HfZr2O6 (space group P-3m1, no. 164) / DFT (PBE) (remark: doubtful: it includes the strain energy of another functional's geometry) / formation energy per atom -3.4 eV/atom
Ga2InAsSb2 (space group P3m1, no. 156) / DFT (PBE) / D(E) averaged from about 0.2 eV below to about 0.2 eV above EF 0.072 states/eV per atom
PdNiSi2 (space group Pmn21), +1.8% shear strain between [001] and [100] / DFT (r2SCAN) / D(E) averaged from about 0.2 eV below to about 0.2 eV above EF 0.291 states/eV per atom
Zr2TaNb2N5 (space group Imm2, no. 44), [100] axis strained uniaxially by +2% / DFT (r2SCAN) (remark: doubtful) / strain energy 4.021 meV atom⁻¹
Mg14AlSb (space group P-6m2, no. 187), (10-10)-plane biaxial strain: -3.6% / DFT (PBE) / computed electronic band gap 0.0 eV
stannite Cu2ZnSnS4 / DFT (PBEsol) / computed electronic band gap 0.0 eV
D0a TaNi3, +1.5% uniaxial deformation along [001], cell otherwise fixed / DFT (PBEsol) / D(E) averaged from about 0.2 eV below to about 0.2 eV above EF 0.637 states/eV per atom
Sc3AlGaN5 (space group Imm2, no. 44), (010)-plane biaxial strain: +0.75% / DFT (PBE) / strain energy 1.493 meV atom⁻¹ / average in-plane stress (tensile positive) 2.953 GPa
HfSSe (space group C2/m, no. 12), [010], [100] shear strain component = +1.2% / GW (G0W0@PBE) / computed electronic band gap 1.1 eV
ReNbS2Te2, 2D sheet, in-plane strain: +1.2%, biaxial / DFT (PBE) (remark: doubtful) / EA 3.6 eV
In2AsSb (space group Pmn21) / PBE+D3 / computed electronic band gap 0.0 eV; vs observed: InAs0.50Sb0.50 (alloy, zinc blende, F-43m): band gap 0.11 eV (film, 5 K, magneto-infrared transmission)
Pb9Si7 (space group Cm, no. 8) / DFT (PBEsol) / formation energy per atom 0.4 eV/atom